Simulation summary

Calculations on NpCuSe2 in P21/c with PBEsol yield an a-axis lattice constant of 6.409 Å, a b of 7.234 Å, a c of 6.953 Å, a mass per unit volume of 9.518 g/cm3, an average nearest-neighbor distance of 2.503 Å and a conventional unit-cell parameter β of 96.97 deg. Experimentally, it has a = 6.68, b = 7.438, c = 7.107 Å (single crystal, 100 K, single-crystal X-ray diffraction, on the paper's own axes).
Calculations on Ag6AsPSe8 in Pm with r2SCAN yield an a-axis lattice constant of 6.711 Å, a b of 8.015 Å, a c of 7.379 Å, a mass per unit volume of 5.794 g/cm3, an average nearest-neighbor distance of 2.412 Å and a conventional unit-cell parameter β of 90.01 deg.
Calculations on ZrTaV2O6 (zirconium tantalum vanadium oxide) in R3 with BEEF-vdW yield a DOS within ~0.2 eV of E_F of 0.327 states/eV per atom, a spin polarization ratio near the Fermi energy of -59.98 % and a largest on-site spin moment of 2.289 μ_B.
Calculations on Ta4Ru2NiAl9 in P4mm (-1.5% biaxial strain in the (001) plane) with MGGAC yield a DOS within ~0.4 eV of E_F of 0.588 states/eV per atom.
With PBEsol, we obtain for AgMnInTe3 in Cm (spins parallel) an atomic volume of 32 Å³ per atom.
With r2SCAN, we obtain for TiCuB (titanium copper boride) in P-3m1 (biaxial ε_∥ = +1.5%, (0001) plane) an out-of-plane strain normal to (0001) of -1.182 %.
Calculations on As2SO2 in C2 (+3% biaxial strain in the (001) plane) with HSE06+D3 yield a calculated minimum vertical band gap of 3.932 eV, a hole effective mass m_h* harmonically averaged over directions of 1.134 m0, an energy difference ΔE with respect to the unstrained lattice of 7.523 meV atom⁻¹ and a direction-averaged in-plane stress σ_ip (positive for tension) of 1.898 GPa.
Calculations on Na2PbI4 (sodium lead iodide) in Imma (ordered Imma structure with 46% unlike-atom pairs) with PET-OMat-S (machine-learned potential) yield an atomic volume of 41 Å³ per atom.